[PET-OMat-S (machine-learned potential)] Sc5PtIn4 (P4/mmm), (110) surface, 9.2 Å film: surface energy = 1.0 J/m2
[r²SCAN] HfAuIn (P-6m2), Cu dopant on an Au site (CuAu), substitution level 1/12: unit-cell parameter a = 4.665 Å, c-axis length = 3.158 Å, average distance from the dopant site to its 3 nearest neighbors = 2.590 Å, relative variation of the volume per atom = -0.493 %
[HSE] LaTaO4 (I41/a) (remark: doubtful: it includes the strain energy of another functional's geometry): formation enthalpy = -3.4 eV per atom
[GGA-PBEsol] Mg₃Sc₄Rh (P4/mmm): cell volume per atom = 21 Å³/atom
[rVV10] SrBiSe2F (P4/nmm), sheet, 1 layer: electron effective mass = 0.13 m_e
[GGA-PBEsol] Mg₂Ni₃O₈ (C2/m): cell volume per atom = 10 Å³/atom
[SevenNet-l3i5+D3(BJ) (machine-learned potential)] KZrF5 (Immm), (001) surface, 4.6 Å film: surface energy = 0.3 J/m2
[r²SCAN] orthorhombic perovskite CaVO₃: density of states within about 0.4 eV of the Fermi energy = 0.403 states/eV per atom
[vdW-DF3-opt2] Sc₆N₅ (C2/m), neutral N vacancy (VN) (site 1 of 3), Sc-rich limit, 33-atom supercell (remark: doubtful: it includes the strain energy of another functional's geometry): defect formation enthalpy ΔHf = 0.3 eV
[GGA-PBEsol] β-WB (Cmcm), (100) surface, 6.3 Å film: surface energy = 4.1 J/m2
[MEAM (force field)] L10 CoNi, (1 1 0)-oriented surface, 8.6 Å thin film: surface energy = 2.0 J/m2
[r²SCAN] NbMoCo5Al (Amm2): density of states within about 0.4 eV of the Fermi energy = 0.818 states/eV per atom
[PET-MAD-S 1.6 (machine-learned potential)] VWRu6 (P-6m2), neutral V-on-Ru antisite (site 1 of 2), 24-atom cell, from the pure elements: defect formation enthalpy ΔHf = -0.2 eV
[DFT-LDA] HfS₂ (Fd-3m), (0 0 1)-oriented surface, 12.8 Å thin film: theoretical band gap = 0.6 eV; vs measured: HfS2 (P-3m1): band gap 2.06 eV (an indirect gap, at 20 K, by optical transmittance and thermoreflectance, on a single crystal)
[GGA-PBEsol] Pt₄Pd₃Sb (I4/mmm): formation enthalpy = -0.2 eV per atom
[MS-PBEl] SrPdP (P-6m2), (11-20) surface, 10.2 Å film: WF = 3.3 eV
[SCAN+rVV10] FrRbSb₃ (Fmmm): theoretical largest Eg near the Fermi energy = 0.303 eV, theoretical energy gap between occupied and unoccupied states = 0.303 eV
[r²SCAN] Ca₂AgInSe₄ (I-42m): cell volume per atom = 32 Å³/atom
[DFT-LDA] Fe2Pd3Au (P4/mmm): magnetization M = 1.1 μB/atom
[MACE-MPA-0 (machine-learned potential)] Sr6SiGeO2 (Pmn21): Hill shear modulus = 33.04 GPa, E_VRH = 80.86 GPa, maximum phonon frequency at Γ (simulation cell) = 318.5 cm^-1, energy of mixing ΔE_mix (reference states: Sr₃SiO and Sr₃GeO, both in space group Pnma) = -2.816 meV atom⁻¹, Poisson's ratio (Voigt–Reuss–Hill average) = 0.224, longitudinal sound velocity vl (polycrystalline) = 4.674 km s⁻¹
[r²SCAN] PdNiIn₂ (Fm-3m): cell volume per atom = 16 Å³/atom
[HSE] V₆WSi (Pm-3): density of states within about 0.4 eV of the Fermi energy = 0.582 states/eV per atom
[r²SCAN] RuPt₂ (I4/mmm), neutral Ru vacancy (VRu), supercell size: 27 atoms: density of states within about 0.4 eV of the Fermi energy = 1.186 states/eV per atom
[HISS] Pd₃InSn₂ (Cmcm): theoretical band gap = 0.0 eV